CuO<sub>8</sub>W<sub>2</sub>Y in P2/c, No. 13 by r2SCAN -> lattice parameter a 4.983 Å, lattice constant b 5.893 Å, c-axis lattice parameter 10.89 Å
Cu<sub>3</sub>MgZn<sub>9</sub> in P-1, No. 2 by r2SCAN -> lattice parameter a 4.986 Å, lattice constant b 6.477 Å, c-axis lattice parameter 6.584 Å
ullmannite-type BiIrS by r2SCAN -> lattice parameter a 6.185 Å; vs experiment: a = 6.143 Å
InAl3P2As2 in P-4m2, Be substituting for Al (next to 2 As and 2 P), 1 in 12 by r2SCAN -> lattice parameter a 3.970 Å, c-axis lattice parameter 11.44 Å, doped-site bond distance d<sub>avg</sub>, averaged over the 4 nearest neighbours 2.267 Å, per-atom volume change ΔV/V<sub>0</sub> -1.621 %
AuCa<sub>2</sub>N in Cmcm, No. 63 by r2SCAN -> lattice parameter a 3.528 Å, lattice constant b 18.19 Å, c-axis lattice parameter 4.929 Å, crystallographic density D<sub>x</sub> 6.113 g/cm³, average nearest-neighbor distance 2.521 Å, shortest interatomic distance d<sub>min</sub> 2.393 Å; vs experiment: a = 3.581, b = 18.064, c = 4.919 Å (diffraction, on the paper's own axes)
Ba<sub>4</sub>LaO<sub>12</sub>Ru<sub>3</sub> in R-3m, No. 166, iron on the ruthenium site (site 1 of 2), 1 out of 6 by r2SCAN (remark: not the ground state; doubtful: the run may have ended in a false, metastable or unconverged electronic or spin state) -> lattice parameter a 5.902 Å, c-axis lattice parameter 30.13 Å, doped-site bond distance d<sub>avg</sub>, averaged over the 6 nearest neighbours 1.912 Å, per-atom volume change ΔV/V<sub>0</sub> -0.281 %
AuLaSn in P6<sub>3</sub>mc, No. 186 by PBEsol -> lattice parameter a 4.752 Å, c-axis lattice parameter 7.746 Å, crystallographic density D<sub>x</sub> 9.967 g/cm³, average nearest-neighbor distance 2.921 Å, shortest interatomic distance d<sub>min</sub> 2.819 Å; vs experiment: a = 4.738, c = 7.863 Å (LiGaGe-type hexagonal, single crystal, 296 K, single-crystal XRD)
ordered Ga<sub>0.5</sub>Al<sub>0.5</sub>Te<sub>0.5</sub>Se<sub>0.5</sub> in P3m1, No. 156 by r2SCAN+D3(BJ) -> lattice parameter a 3.916 Å, c-axis lattice parameter 33.38 Å